{"formula": "monoclinic SnGeS3", "sg": "P21/c, monoclinic", "case": "structure relaxed with r2SCAN+rVV10", "xc": "G0W0@HSE06", "calculated band gap [eV]": 2.74, "experiment": "band gap = 2.23 eV"}
{"formula": "spinel Mn2ZnO4", "xc": "RPBE", "calculated band gap [eV]": 1.08, "experiment": "band gap = 1.7 eV (spinel, p-type)"}